We ran AM05 on IrS2 in Pnma and found that its lattice parameter along the a axis is 19.712 Å, its unit-cell parameter b is 3.572 Å and its lattice parameter c is 5.600 Å. Measurements on it find a = 19.791, b = 3.567, c = 5.624 Å (diffraction, on the paper's own axes).
We ran r2SCAN+rVV10 on Ag$_4$V$_2$O$_7$ in Pbca, #61 and found that its lattice parameter along the a axis is 10.867 Å, its unit-cell parameter b is 13.582 Å and its lattice parameter c is 18.533 Å.
When Ru$_3$Sn$_7$ in Im$\bar{3}$m, #229 is calculated with hybrid DFT (HSE06), the lattice parameter along the a axis is 9.342 Å. As measured, it has a = 9.35 Å (D8f).
We ran r2SCAN0 on MgZn2-type HfAl$_2$ and found that its lattice parameter along the a axis is 5.235 Å and its lattice parameter c is 8.614 Å. As measured, it has a = 5.241, c = 8.674 Å (powder X-ray diffraction).